cubic Laves phase LuCo2 (Fd-3m): calculated and measured properties

### Volume
| source | value | notes |
|---|---|---|
| SevenNet-0 (machine-learned potential) | 14.62 Å³/atom | calculated |
| PBE | 14.77 Å³/atom | calculated |
| PBEsol | 13.98 Å³/atom | calculated |
| CHGNet 0.3.0 (machine-learned potential) | 14.51 Å³/atom | calculated |
| r²SCAN | 14.62 Å³/atom | calculated |
| expt. | 15.06 Å³/atom | diffraction |

### Lattice constant a
| source | value | notes |
|---|---|---|
| PBE | 7.078 Å | calculated |
| PBEsol | 6.949 Å | calculated |
| expt. | 7.123 Å | C15 Cu2Mg type |

### Band gap
| source | value | notes |
|---|---|---|
| LDA | 0.00 eV | calculated |
| PBE | 0.00 eV | calculated |
| PBEsol | 0.00 eV | calculated |
| r²SCAN | 0.00 eV | calculated |
| expt. | 0 eV | a metal, no gap |